DFT results

Formula & Symmetry & Case & Theory & Remark & Result & experiment \\
\hline
hexagonal Ni$_{2}$SbTe$_{2}$ & P6$_{3}$/mmc & $\mathrm{Mn_{Ni}}$, 25% Mn & MS2 & - & DOS near E$_{F}$ (about ±0.4 eV) 0.500 states/eV per atom; electron spin polarization in an energy window around E$_{F}$ -2.34 %; M$_{tot}$ per cell 3.477 Bohr magnetons; maximum atom-resolved spin moment 3.261 Bohr magnetons & - \\
γ-InSe & - & two-dimensional (2D) nanosheet, 3 layers & vdW-DF-cx & - & CBM depth below vacuum 4.7 eV & InSe (layered, R3m): electron affinity = 4.45 eV (few layers) \\
beta-NaFeO2-type ZnGeN$_{2}$(100) surface & - & 8.2 Å film & DFT-PBEsol & - & calculated energy band gap 1.2 eV & bulk ZnGeN2 (beta-NaFeO2-type orthorhombic, Pna21): band gap = 3.4 eV (powder, UV-vis diffuse reflectance) \\
W2S3Se & P2/m & sheet, 4 layers & DFT (LDA) & doubtful & ionization potential (IP) 5.1 eV & - \\